Calculated properties

cubic thorium dodecaboride (space group Fm-3m) ((111) biaxial strain, ε = +2.4%) was studied in WC, where its theoretical band-gap energy equals 0.00 eV.
Within DFT (PBEsol), Ba2FeMoSe6 (space group I4/m) (at 4.5 GPa) (remark: doubtful) is found to have a net magnetic moment μ of 0.20 μB/atom.
rhombohedral ZnHgSeTe (space group R3m) was studied in HSE06 hybrid DFT, where its theoretical band-gap energy equals 0.28 eV.
In2GeSiO7 (space group Cm) (-1% biaxial strain in the (001) plane) was studied in DFT (PBEsol), where its d_max from In to its first coordination shell equals 2.284 Å and its ε_⊥ (normal to the (001) plane) equals 1.034 %.
Within DFT (PBE), rhombohedral TaV2MoO6 (space group R3) (+1% uniaxial strain parallel to [0001]) is found to have a volume per atom of 10.6 A^3/atom.
Within DFT (PBEsol), monoclinic Y3ScSi6N8O6 (space group Cm) (+1% uniaxial strain parallel to [100]) is found to have a unit-cell parameter a of 10.73 Å, a unit-cell parameter b of 10.68 Å, a lattice constant c of 4.833 Å, a density of 4.125 g/cm³, an average nearest-neighbour interatomic distance of 1.785 Å and a shortest Y–neighbor distance in the first coordination shell of 2.341 Å.
1T-hafnium diselenide was studied in r2SCAN+rVV10, where its lowest q = 0 optical phonon frequency ν_opt (minus sign if imaginary) equals 105.2 cm^-1.
TaTiN (space group P31m) was studied in DFT (PBEsol), where its electronic DOS in a window of about ±0.2 eV centered on the Fermi energy equals 0.429 states/eV per atom.
tetragonal Ca3Zr2SnO9 (space group P4/mmm) (under an applied pressure of 3 GPa) was studied in r2SCAN meta-GGA, where its volume per atom equals 13.4 A^3/atom.
Within PET-OMAD-S (machine-learned potential), hexagonal Al2B2N3As (space group P-6m2) (remark: doubtful: it includes the strain energy of another functional's geometry) is found to have a formation enthalpy of 1.31 eV atom⁻¹.
Within DFT (PBEsol), tetragonal SiZr2TiO8 (space group I-4) is found to have a density of 5.226 g/cm³, an average nearest-neighbour interatomic distance of 1.819 Å, a unit-cell parameter a of 4.854 Å, a lattice constant c of 10.42 Å and a mean distance between the silicon site and the 4 closest atoms of 1.665 Å.
Within DFT (PBEsol), rhombohedral InGaBi2 (space group R3m) (constrained to the InGaSb2 lattice) is found to have a theoretical band-gap energy of 0.00 eV.
Within DFT (PBEsol), CoGe (space group P63/mmc) is found to have a volume per atom of 15.9 A^3/atom.
Within DFT (PBE), monoclinic CuScW2O8 (space group P2) is found to have a formation enthalpy of -2.27 eV atom⁻¹.
Within DFT (PBE), rhombohedral NiPt (space group R-3m) is found to have an electronic DOS in a window of about ±0.2 eV centered on the Fermi energy of 1.406 states/eV per atom, a Fermi-surface average of v_F of 3.423 10⁵ m/s, a spin polarization near E_F of -64.65 % and a maximum local spin moment of 0.814 Bohr magnetons. In experiments on Ni0.5Pt0.5 (alloy, Fm-3m), the ordered moment is 0.28 μB (for Ni, magnetic diffuse neutron scattering).
trigonal zinc sulfide (space group P3m1) ((0001) biaxial strain, ε = -1.2%) was studied in PET-OMat-S (machine-learned potential), where its volume per atom equals 19.9 A^3/atom. When unstrained ZnS (4-layer polytype, P63mc) is measured, the volume is 19.81 Å³/atom (diffraction).
Within r2SCAN meta-GGA, monoclinic ZrTiV2Co4Si4 (space group Pm) ((001) biaxial strain, ε = -1%) is found to have an electronic DOS in a window of about ±0.4 eV centered on the Fermi energy of 0.700 states/eV per atom, an E_strain of 2.920 meV per atom and an average in-plane stress (tensile positive) of -3.724 GPa.
Within MACE-MPA-0 (machine-learned potential), rhombohedral NiCu2Al (space group R-3m) ([0001] axis strained by +2.25%, remaining dimensions unchanged) is found to have an E_strain of 4.375 meV per atom and a σ (uniaxial, tension positive) of 4.831 GPa.
weberite-type Ag2NiAlF7 was studied in r2SCAN meta-GGA, where its net magnetic moment μ equals 0.00 μB/atom. Experiment gives it a saturation moment per atom of 0.00755 μB (spontaneous moment, extrapolated to 0 K, magnetisation).
RbKCl2 (space group P4/mmm) (+0.5% uniaxial strain along [100]) was studied in PW91, where its theoretical minimum direct energy gap equals 4.993 eV.
Within DFT (PBEsol), orthorhombic ScAlN2 (space group Pna21) is found to have a unit-cell parameter a of 5.804 Å, a unit-cell parameter b of 6.849 Å, a density of 3.487 g/cm³, an average nearest-neighbour interatomic distance of 1.931 Å, a shortest N–neighbor distance in the first coordination shell of 1.875 Å and a d_max from N to its first coordination shell of 2.160 Å.
tetragonal Sr2TiSnO6 (space group I4/m) was studied in DFT (PBE), where its lowest q = 0 optical phonon frequency ν_opt (minus sign if imaginary) equals -46.75 cm^-1, its mean electronic dielectric constant ε_∞ equals 5.001, its long-wavelength index of refraction (isotropic average) equals 2.236 and its optical anisotropy Δn (n_e − n_o) equals 0.017.
rhombohedral perovskite cesium germanium iodide ((11-20) biaxial strain, ε = -0.5%) was studied in DFT (PBEsol) (remark: doubtful), where its mean electronic dielectric constant ε_∞ equals 8.191 and its long-wavelength index of refraction (isotropic average) equals 2.862.
monoclinic GeSi3C3Sn (space group C2) was studied in SCAN, where its m_e* equals 0.24 m_e.
A sheet of PbTiO3 was studied in DFT (PBEsol), where its harmonic average of the effective mass of holes over crystal directions equals 1.862 m_e and its average in-plane Young's modulus Y_2D equals 93.34 N/m.
Within optB88-vdW, Fe3Co2Mn (space group P4/mmm) is found to have an electronic DOS in a window of about ±0.2 eV centered on the Fermi energy of 1.058 states/eV per atom, a spin polarization near E_F of -6.52 % and a maximum local spin moment of 2.661 Bohr magnetons.
monoclinic tin tetrachloride (space group P2/c) was studied in PBE+D3(BJ), where its ε(0) equals 7.7.
Within rSCAN, L10 PdZn is found to have an electronic DOS in a window of about ±0.2 eV centered on the Fermi energy of 0.209 states/eV per atom and a Fermi-surface average of v_F of 11.81 10⁵ m/s.
Within DFT-LDA, monoclinic SrAg4PbO4 (space group C2) is found to have a harmonic average of the effective mass of holes over crystal directions of 1.393 m_e.
Within HSEsol, tetragonal AgBiO2 (space group P4mm) (constrained to the AuBiO2 lattice) is found to have a theoretical band-gap energy of 1.00 eV.
orthorhombic MnAlF5 (space group Cmcm) (without spin polarization) was studied in DFT (PBEsol), where its unit-cell parameter a equals 3.469 Å, its unit-cell parameter b equals 9.742 Å, its lattice constant c equals 9.199 Å, its density equals 3.780 g/cm³ and its average nearest-neighbour interatomic distance equals 1.820 Å. Experiment gives MnAlF5 (Ama2) a density of 3.52 g/cm³ (pycnometry). Experiment gives MnAlF5 (Cmcm) a = 3.584, b = 9.854, c = 9.537 Å (diffraction, on the paper's own axes).
HfZr3O8 (space group Pmm2) (+0.5% biaxial strain in the (010) plane) was studied in r2SCAN meta-GGA, where its theoretical minimum direct energy gap equals 4.793 eV.